Simulation summary

We ran r2SCAN+rVV10 on KMnPuS₃ (potassium manganese plutonium sulfide) [No. 63] and found that its hole eff. mass (c direction) is 3.4 mₑ and its effective hole mass parallel to a is 44 mₑ.
We ran r²SCAN on Ca₂RuO₄ (calcium ruthenium oxide) [No. 61] and found that its bulk modulus B0 is 138 GPa.
We ran r²SCAN on intermetallic VCoRhZn [No. 99] and found that its Co quadrupolar coupling constant CQ (absolute value) is 3.76 MHz, its highest ν_NQR(Co) is 0.802 MHz, its Rh-site Vzz is -2.66 ×10²¹ V/m², its asymmetry parameter η of the Rh EFG tensor is 0.33, its Zn-site Vzz is -2.22 ×10²¹ V/m² and its asymmetry parameter η of the Zn EFG tensor is 0.29.
We ran r2SCAN+U on CsK2UF6 [R3] and found that its μ0M is 0.16 T.
We ran r²SCAN on ordered In₀.₂₅Ga₀.₅Al₀.₂₅ [No. 47] and found that its Ga quadrupolar coupling constant CQ (absolute value) is 6.91 MHz, its highest ν_NQR(Ga) is 3.63 MHz, its Al-site Vzz is 0.60 ×10²¹ V/m², its asymmetry parameter η of the Al EFG tensor is 0.41, its Al quadrupolar coupling constant CQ (absolute value) is 2.13 MHz and its highest ν_NQR(Al) is 0.620 MHz.
We ran r²SCAN on La3Ni2Ga4 [C2/m] and found that its heat of formation is -0.62 eV atom⁻¹.
We ran r2SCAN+rVV10 on C₁₆H₂₂O₁₄P₄Pr₂ [No. 2] and found that its 5d-projected electron count per Pr site in the occupied bands is 1.1, its occupied Pr 5d band centre relative to the VBM is -4.05 eV, its 1s-projected electron count per H site in the occupied bands is 0.6, its occupied H 1s band centre relative to the VBM is -5.80 eV, its 2p-projected electron count per C site in the occupied bands is 3.0 and its occupied C 2p band centre relative to the VBM is -4.51 eV.
We ran r2SCAN+U+rVV10 on V3SeI3Br4 [P1] and found that its magnitude of the V spin magnetic moment with spin-orbit coupling is 1.94 μ_B and its net spin magnetic moment including spin–orbit interaction is 6.02 μB per formula unit.
We ran r2SCAN shifted to the HSE06 gap on Sr2ScAlO5 [Cmc21] and found that its static index of refraction (electronic only) is 1.82, its clamped-ion dielectric permittivity ε(∞) is 3.31, its optical constant n at 589 nm is 1.85, its birefringence in the long-wavelength limit is 0.040, its Δn(589 nm) is 0.042 and its Abbe number is 48.
When LaAg₂SbSe₄ [No. 74] is calculated with r2SCAN+rVV10, the mean atoms-in-molecules (AIM) charge on Ag is 0.41 e, the mean atoms-in-molecules (AIM) charge on La is 1.81 e, the mean atoms-in-molecules (AIM) charge on Sb is 0.97 e and the mean atoms-in-molecules (AIM) charge on Se is -0.90 e.
When Rb₃TlZn₂F₈ (rubidium thallium zinc fluoride) [No. 164] is calculated with r2SCAN + spin-orbit coupling, the valence-band spin splitting is 0.00 meV, the spin-splitting parameter α of the valence band is 0.00 eV Å, the conduction band spin-splitting energy is 0.00 meV and the SOC-induced spin-splitting parameter α (conduction band) is 0.00 eV Å.
When PtSiBi [No. 12] is calculated with r²SCAN, the DOS at EF with SOC is 0.31 per eV per atom.
When NiAs-type CrSb is calculated with r²SCAN, the modulus of rigidity is 49.1 GPa, the modulus of elasticity is 121 GPa, the Poisson's coefficient ν is 0.24, the density is 6.91 g/cm³, the inverse volume compressibility is 76.1 GPa and the AU is 0.50. Experiment gives CrSb (P63/mmc) a density of 7.08 g/cm³ (hexagonal).
We ran r²SCAN on intermetallic NbPdPt₆ [No. 69] and found that its lightness (L*) is 85, its a* value is 2, its yellowness (b*) is 1 and its chroma (C*ab) is 2.
When intermetallic Y₂NiRh₃Ga₄ [No. 115] is calculated with r²SCAN, the Fermi-level DOS projected onto Y 4d orbitals (per eV per Y atom) is 0.58, the Fermi-level DOS projected onto Ni 3d orbitals (per eV per Ni atom) is 0.29, the Fermi-level DOS projected onto Rh 4d orbitals (per eV per Rh atom) is 0.41, the Fermi-level DOS projected onto Ga 4s orbitals (per eV per Ga atom) is 0.048 and the Fermi-level DOS projected onto Ga 4p orbitals (per eV per Ga atom) is 0.36.
We ran r²SCAN on intermetallic Sc₃NiCu₂Al₃ [No. 189] and found that its elastic tensor component C11 is 180 GPa, its elastic tensor component C12 is 54.0 GPa, its elastic tensor component C13 is 101 GPa, its elastic tensor component C33 is 113 GPa and its elastic tensor component C44 is 90.3 GPa.
When layered perovskite K₂SrTa₂O₇ is calculated with r²SCAN, the electronic band gap at the r2SCAN level without SOC is 2.61 eV. Experimentally, it has an optical gap of 3.8 eV (roughly, at an unstated temperature, by diffuse reflectance, on a powder).
When LiClO4·3H2O [P63mc] is calculated with r2SCAN+rVV10, the energy separation ΔE to the next valence band is 0.00 eV.
We ran r²SCAN on NiS (nickel sulfide) [No. 136] and found that its imaginary dielectric function ε2 (interband only) at 3 eV is 4.8 and its imaginary dielectric function ε2 (interband only) at 5 eV is 3.9.
We ran r²SCAN on intermetallic CrFeIr [No. 187] and found that its density of states at the Fermi energy is 0.49 per eV per atom.
We ran r²SCAN on Ca2Pd3PtGe4 [P-4m2] and found that its density of states at the Fermi energy is 0.44 per eV per atom.
We ran r2SCAN+U on Ga₂Cr₄O₉ (gallium chromium oxide) [No. 165] and found that its mean Bader basin volume V_Bader of Ga is 7.0 Å3, its mean Bader basin volume V_Bader of Cr is 7.7 Å3 and its mean Bader basin volume V_Bader of O is 11.2 Å3.
When C₅H₁₃N₃O₃ [No. 2] is calculated with r2SCAN + spin-orbit coupling, the valence-band spin splitting is 0.00 meV, the spin-splitting parameter α of the valence band is 0.00 eV Å, the conduction band spin-splitting energy is 0.00 meV and the SOC-induced spin-splitting parameter α (conduction band) is 0.00 eV Å.
When intermetallic Fe₂Pd₃Pt [No. 65] is calculated with r²SCAN, the σ_abs/V for a small spherical nanoparticle in water at λ = 400–700 nm is 12 μm²/μm³ and the σ_abs/V for a small spherical nanoparticle in water at λ = 700–1350 nm is 3.9 μm²/μm³.